Simulation summary

Sc3AlInN5 (Imm2) | LDA | CBM effective mass: 0.32 m_0
Hf4ZrC2N3 (Imm2) | PBE | E_form: -1.5 eV/atom
(100)-oriented CuMnAs surface (P4/nmm), film thickness 5.3 Å | PBE (remark: not the ground state) | vacuum work function: 4.4 eV
PbSi2N4 (I-42d), In on the Pb site, 1 out of 4 | PBE | length of lattice vector a: 6.895 Å | cell length c: 7.053 Å | mean distance between the dopant and its 4 nearest neighbours: 2.122 Å | relative variation of the volume per atom: -0.591 %
(11-20)-oriented ordered InP0.5Sb0.5 surface (R3m), film thickness 6.7 Å | LDA | E_vac − E_CBM: 4.7 eV
MnFeNi2 (Pmmm) | SevenNet-0 (machine-learned potential) (remark: not the ground state) | average volume per atom: 11 Å3/atom
HfZrCN (R3m), neutral N vacancy, 28-site supercell, all Δμ = 0 relative to the elemental phases | MACE-MPA-0 (machine-learned potential) | E_form: 3.5 eV
ordered Sn0.75Si0.25 (Cm) | PBE | average volume per atom: 32 Å3/atom
Ag, (111) slab, ~7 Å thick, outermost Ag replaced by Fe | PBEsol | magnetic moment per atom: 2.1 μB per atom
β-InSe (P63/mmc), two-dimensional (2D) nanosheet, 1 monolayer | r2SCANh+D4 | E_vac − E_CBM: 4.0 eV; vs lab value: InSe (layered, R3m): electron affinity = 4.45 eV (few layers)
Zn2PI (R3m), two-dimensional (2D) nanosheet, 1 monolayer | PBE+D3(BJ) | calculated bandgap: 1.2 eV
La3Pd3As4 (I-43d), Zn on the Pd site, 16.7% Zn-doped | r²SCAN | electronic DOS in a window of about ±0.4 eV centered on the Fermi energy: 0.625 states/eV per atom